Computed values

Calculations on Zn15Sn16BSb32 [P-4] with HSEsol yield a calculated band gap of 0.00 eV.
With r²SCAN, we obtain for TaGe (tantalum germanide) [Immm] a formation energy per atom of -0.25 eV per atom.
With r²SCAN, we obtain for Ba8AgZn7(CO3)8F16 [P-6] (remark: the magnetic order is undecided) a largest atom-resolved magnetic moment of 0.51 μB, a magnetization of 0.01 T and an energy by which FM order is favored over the best competing order of 0.0 meV per magnetic atom.
Calculations on Hg3VO2F6 [R-3m] with r²SCAN+rVV10 (remark: the magnetic order is undecided) yield a largest atom-resolved magnetic moment of 0.77 μB, a magnetization of 0.07 T and an energy by which FM order is favored over the best competing order of 1 meV per magnetic atom.
With an optimally tuned hybrid, we obtain for TmAgMo2O8 (thulium silver molybdenum oxide) [P2/c] (remark: 4f levels left out) a calculated band gap of 3.79 eV.
Calculations on the dilute limit of Ge doping in Co2AlSi2 (cobalt aluminum silicide) [P-3m1] with r²SCAN yield a solution energy of Ge of 0.58 eV, a dissolution energy of germanium at saturation of 0.58 eV and a V(cell with one Ge solute) − V(pristine cell) of 2.8 Å3.
Calculations on ZnAu2F8 (zinc gold fluoride) [P21/c] with HSE06 yield a calculated lowest direct bandgap of 4.00 eV.
Calculations on NaPd6Zn2 [P42/mnm] with r²SCAN yield a K0 of 125 GPa.
With r²SCAN, we obtain for monoclinic perovskite bismuth scandate a volume of 13.8 Å3/atom. Experiment gives BiScO3 (C2) a volume of 13.73 Å³/atom (diffraction).
Calculations on the (013) surface of ZrFeCo [Imma] with r²SCAN yield a surface formation energy of 2.28 J/m2.
Calculations on a neutral boron vacancy in CuBC4N4 (copper(I) tetracyanoborate) [P-43m] (in the boron-rich limit) with r²SCAN yield a defect formation enthalpy ΔHf of 5.11 eV.
Calculations on BiSb2Te3 [P-3m1] with r²SCAN+D4 yield a K0 of 30 GPa.
With LDA, we obtain for intermetallic Ca2Pt2Ga(111) surface [C2/c] a work function of 2.91 eV.
With r²SCAN, we obtain for a (210)-oriented surface of Hf2NbGe2 (hafnium niobium germanide) [P4/mbm] a work function of 4.11 eV.
Calculations on SrMg2N2 (strontium magnesium nitride) [P-3m1] with HSE06 yield a calculated band gap of 2.97 eV.
Calculations on intermetallic MgZr3Os2(001) surface [P4/mmm] with r²SCAN (remark: on the Zr side of (001), next to Zr) yield a final-state energy for H2 dissociation onto adjacent sites (r2SCAN) of -1.88 eV.
Calculations on HoTaN2 (holmium tantalum nitride) [R-3m] with r²SCAN yield a volume of 12.0 Å3/atom.
Calculations on interstitial F in TaTe4 [P4/ncc] with r²SCAN+rVV10 yield a F–host binding energy for a single guest atom of 2.02 eV, a change in cell volume induced by one extra fluorine atom of -8.3 Å3 and a change in total magnetic moment of the cell on adding one F atom of 0.00 μB.
Calculations on a (01-12)-oriented surface of CdSn2As2 (cadmium tin arsenide) [R-3m] with r²SCAN+rVV10 yield a work function of 4.26 eV.
With HSE06, we obtain for La2MgO2Se2 [P-4m2] a formation energy per atom of -2.74 eV per atom.
Calculations on ordered Bi2Te1.5S1.5 [R3m] with vdW-DF3-opt2 yield a total magnetic moment per atom of 0.00 μB/atom.
With r²SCAN, we obtain for the (100) surface of LiNiSbO4 [Imma] a surface formation energy of 1.21 J/m2.
With r²SCAN, we obtain for intermetallic FeCo3 [Pm-3m] a shear modulus G of 68 GPa and a Young's modulus of 183 GPa.
With RPA on RPBE's orbitals, for r²SCAN+rVV10's lowest face, we obtain for Ho3CBi [Pm-3m] a surface energy γ (RPA) of 0.94 J/m2.